{"formula": "rock-salt PbTe", "sg": "Fm-3m", "case": "(001) surface, 16.4 Å film", "expt.": "PbTe (Fm-3m): electron affinity = 4.6 eV (photoemission)", "xc": "DFT-r2SCAN", "electron affinity [eV]": 3.62}